Formula; Space group; Functional; Result; measured
RbY2CuS4; Cmcm; hybrid DFT (HSE06); "calculated least direct gap 2.12 eV; calculated band gap with spin-orbit coupling 1.97 eV"; -
Al2GeSe; Pna21; hybrid DFT (HSE06); "calculated least direct gap 2.13 eV; calculated band gap with spin-orbit coupling 1.90 eV; density 3.59 g/cm³; energy above competing phases 19 meV/atom"; -
Mg3HgTe8; R-3; hybrid DFT (HSE06); "calculated least direct gap 1.61 eV; calculated band gap with spin-orbit coupling 0.54 eV"; -
GdBi11O12(CO3)(SO3)5; P1; hybrid DFT (HSE06); calculated least direct gap 3.79 eV; -
Sr12Al14O33; P1; hybrid DFT (HSE06); "calculated least direct gap 4.03 eV; calculated band gap with spin-orbit coupling 4.03 eV"; -
LiBaGa2AlN4; P42/m; r2SCAN+rVV10; calculated least direct gap 2.60 eV; -
Ga13Sb12Se13; P3; hybrid DFT (HSE06); "calculated least direct gap 1.07 eV; calculated band gap with spin-orbit coupling 0.76 eV"; -
Sr4MgZnPt6F36; P1; r2SCAN0; "calculated least direct gap 5.51 eV; density 5.57 g/cm³; energy above competing phases 24 meV/atom"; -
NaCaSb; P-62m; hybrid DFT (HSE06); "calculated least direct gap 1.51 eV; calculated band gap with spin-orbit coupling 1.38 eV"; -
La3SbS6; P63; hybrid DFT (HSE06); "calculated least direct gap 2.77 eV; calculated band gap with spin-orbit coupling 2.60 eV"; -
Cd4SeS3; I4/mmm; hybrid DFT (HSE06); "calculated least direct gap 1.75 eV; calculated band gap with spin-orbit coupling 0.79 eV"; -
TlCdF3; P4/nmm; hybrid DFT (HSE06); calculated least direct gap 4.27 eV; -
Ga2HfSe4; P3m1; hybrid DFT (HSE06); "calculated least direct gap 2.14 eV; calculated band gap with spin-orbit coupling 1.19 eV; density 5.32 g/cm³; energy above competing phases 1 meV/atom"; -
MgTe; Pnma; rev-vdW-DF2; calculated least direct gap 2.04 eV; MgTe (F-43m): band gap = 3.5 eV (quoted in the Experimental column of Table 1)
Cd3Si2I6F8; P-3; hybrid DFT (HSE06); "calculated least direct gap 3.67 eV; calculated band gap with spin-orbit coupling 3.12 eV"; -
Rb2GeBr4; P21/m; hybrid DFT (HSE06); "calculated least direct gap 4.04 eV; calculated band gap with spin-orbit coupling 4.01 eV"; -
Ga2ZrO5; Cmcm; hybrid DFT (HSE06); calculated least direct gap 5.32 eV; -
Mg2SnGeP4; I-4; hybrid DFT (HSE06); "calculated least direct gap 2.27 eV; calculated band gap with spin-orbit coupling 2.25 eV; density 3.22 g/cm³; energy above competing phases 6 meV/atom"; -
SiO2; Cmc21; hybrid DFT (HSE06); calculated least direct gap 7.72 eV; SiO2 (P42/mnm): optical gap = 8.75 eV (single crystal, 290 K, optical absorption threshold)
BaAcSiO3N; P21/c; hybrid DFT (HSE06); calculated least direct gap 4.21 eV; -
CdSi12O24; Pm; hybrid DFT (HSE06); "calculated least direct gap 4.31 eV; calculated band gap with spin-orbit coupling 3.86 eV"; -
Mg2SnSe4; P4122; hybrid DFT (HSE06); calculated least direct gap 1.71 eV; -
Sc2GeTe4; C2/m; hybrid DFT (HSE06); calculated least direct gap 1.24 eV; -
MgGa2SnN4; I-42m; hybrid DFT (HSE06); "calculated least direct gap 2.40 eV; calculated band gap with spin-orbit coupling 2.39 eV"; -